First-principles data

Within r²SCAN, GaAlAsSb in P3m1 is found to have a volume per atom of 25.8 Å3/atom. Mo<sub>2</sub>Re in #69 was studied in PBEsol, where its volume per atom equals 15.1 Å3/atom. InGa<sub>2</sub>AsP<sub>2</sub> in #9 was studied in r²SCAN, where its volume per atom equals 22.7 Å3/atom. NbMoCo<sub>4</sub> in #216 was studied in PBE, where its volume per atom equals 12.4 Å3/atom. Within PBE, KNaLa<sub>2</sub>Ti<sub>4</sub>O<sub>12</sub> in #44 is found to have a volume per atom of 12.1 Å3/atom. Within rVV10, rock-salt NbC in Fm-3m is found to have a volume per atom of 11.7 Å3/atom. When NbC (Fm-3m) is measured, the volume is 11.16 Å³/atom (diffraction). Within r²SCAN, zinc-blende SiGe in #216 is found to have a volume per atom of 21.3 Å3/atom. Within PBE, FePtPd in #1 is found to have a volume per atom of 14.6 Å3/atom. Ga<sub>2</sub>Al<sub>3</sub>Sb<sub>5</sub> in #5 was studied in PBEsol, where its volume per atom equals 28.9 Å3/atom. Mg<sub>2</sub>ZnO<sub>3</sub> in #36 was studied in MACE-MPA-0 (machine-learned potential), where its volume per atom equals 12.2 Å3/atom. Cu3Au-type Ni<sub>3</sub>Pt was studied in MEAM (force field), where its volume per atom equals 12.0 Å3/atom. Within PBEsol, Ba<sub>2</sub>ZrSnO<sub>6</sub> in #225 is found to have a volume per atom of 14.4 Å3/atom. Within MACE-MPA-0 (machine-learned potential), gamma′-Fe4C in Pm-3m is found to have a volume per atom of 10.7 Å3/atom. Within MACE-MPA-0 (machine-learned potential), L21 Co<sub>2</sub>FeSi is found to have a volume per atom of 11.1 Å3/atom. Within PBEsol, In2GaAl2P2As3 in Pm is found to have a volume per atom of 23.8 Å3/atom. WTaGeSi<sub>3</sub> in #99 was studied in MACE-MPA-0 (machine-learned potential), where its volume per atom equals 14.3 Å3/atom. Within EAM (force field), PdNi4 in C2/m is found to have a volume per atom of 11.8 Å3/atom. rubidium auride in #221 was studied in LDA, where its volume per atom equals 29.9 Å3/atom. Measurements on it find a volume of 34.64 Å³/atom (diffraction). Within SevenNet-l3i5 (machine-learned potential), LiNb2O5 in P2/m is found to have a volume per atom of 12.7 Å3/atom. Within PBE+D3(BJ), CsHgBr<sub>3</sub> in #221 is found to have a volume per atom of 35.4 Å3/atom. In experiments on it, the volume is 38.42 Å³/atom (diffraction). LiCuO in #139 was studied in r²SCAN, where its volume per atom equals 11.2 Å3/atom. As measured, LiCuO (I4/mmm) has a volume of 11.50 Å³/atom (diffraction). BaSrTi2O6 in Fm-3m was studied in PBEsol, where its volume per atom equals 12.2 Å3/atom. Within GFN1-xTB (tight binding), indium phosphide in #36 is found to have a volume per atom of 26.7 Å3/atom. Measurements on InP (F-43m) find a volume of 25.03 Å³/atom (diffraction). Within PBE, MoGeSi in Cmcm is found to have a volume per atom of 14.5 Å3/atom.